| formula | symmetry | case | method | remark | result | observed |
|---|---|---|---|---|---|---|
| Au<sub>2</sub>PbP<sub>2</sub> | Cmcm, orthorhombic | - | PBEsol | - | lattice parameter along the a axis 3.225 angstrom; lattice constant b 11.39 angstrom; c 11.21 angstrom | a = 3.236, b = 11.371, c = 11.218 Å (diffraction, on the paper's own axes) |
| Cu | - | (111)-oriented slab, ≈10-Å-thick layer | PBEsol | - | lattice parameter along the a axis 2.522 angstrom; average nearest-neighbor distance ⟨d<sub>NN</sub>⟩ 2.521 angstrom; thickness t measured between outermost atomic centres 8.236 angstrom | - |
| Cd6S5Se | P3m1 | neutral S vacancy (site 1 of 5), 36-atom cell | PBEsol | - | avg. 1NN radial relaxation around the defect (+ outward, − inward) -0.416 angstrom; maximum change in position of a host atom 0.702 angstrom | - |
| Ni3C | R-3c | (10-10) surface, 3.9 Å film | LDA | - | electronic density of states near the Fermi level (within about 0.2 eV) 1.083 states/eV per atom | - |
| PdCrSb<sub>2</sub> | - | (10-10)-oriented slab, ~7 Å thick, outermost Sb replaced by Si | AM05 | - | electronic density of states near the Fermi level (within about 0.2 eV) 0.627 states/eV per atom; degree of spin polarisation around E<sub>F</sub> 5.24 %; maximum site-projected spin moment 3.362 μ_B | - |
| Ga<sub>2</sub>Al<sub>3</sub>P<sub>5</sub> | Imm2, orthorhombic | neutral gallium on the aluminum site (site 1 of 2), 30-atom supercell | PBE | - | theoretical width of the largest electronic gap close to E<sub>F</sub> 1.644 eV; theoretical gap between the highest occupied and lowest unoccupied levels 1.644 eV | - |
| Ga<sub>3</sub>AlO<sub>6</sub> | R3, rhombohedral | - | PBEsol+D3(BJ) | doubtful: it includes the strain energy of another functional's geometry | E<sub>f</sub> -2.3 eV per atom | - |
| BeGa<sub>2</sub>Ti<sub>3</sub> | P-3m1, trigonal | - | PBE | doubtful: it includes the strain energy of another functional's geometry | E<sub>f</sub> -0.2 eV per atom | - |
| Ba<sub>2</sub>Sr<sub>2</sub>IrRhO<sub>8</sub> | Amm2, orthorhombic | - | PBEsol | - | net magnetization 0.1 μB per atom | - |
| 2H-AlP | - | (10-10) slab, 13.4 Å thick layer | r²SCAN | - | E<sub>vac</sub> − E<sub>CBM</sub> 3.8 eV | - |
| VNbC<sub>2</sub> | R-3m, rhombohedral | - | PBE | - | lattice parameter along the a axis 3.075 angstrom; c 14.89 angstrom; density ρ 6.858 g/cm³; average nearest-neighbor distance ⟨d<sub>NN</sub>⟩ 2.147 angstrom; shortest interatomic distance d<sub>min</sub> 2.128 angstrom | - |
| wurtzite AlSb | - | (11-20) slab, 8.7 Å thick layer | rSCAN | - | ionization potential 5.4 eV | AlSb (F-43m): ionisation energy = 5.2 eV |
| M'-YTaO<sub>4</sub> | P2/c, monoclinic | - | r²SCAN | doubtful: it includes the strain energy of another functional's geometry | E<sub>f</sub> -3.6 eV per atom | formation enthalpy = -2067 kJ/mol (M' monoclinic, powder, 298 K, oxide melt solution calorimetry with literature oxide enthalpies) |
| Ga6PNAs3Sb | Cm | - | PBE | - | mean interatomic distance between phosphorus and its 4 nearest neighbouring atoms 2.448 angstrom; mean interatomic distance between nitrogen and its 4 nearest neighbouring atoms 2.127 angstrom | - |
| ScSbSe2Te | R3m | sheet, 1 layer | HSE06 | - | theoretical E<sub>g</sub> 1.0 eV | - |
| BiSb<sub>3</sub>Se<sub>6</sub> | R3m, rhombohedral | - | PET-MAD-S 1.6+D3(BJ) (machine-learned potential) | - | bulk modulus K 38 GPa | - |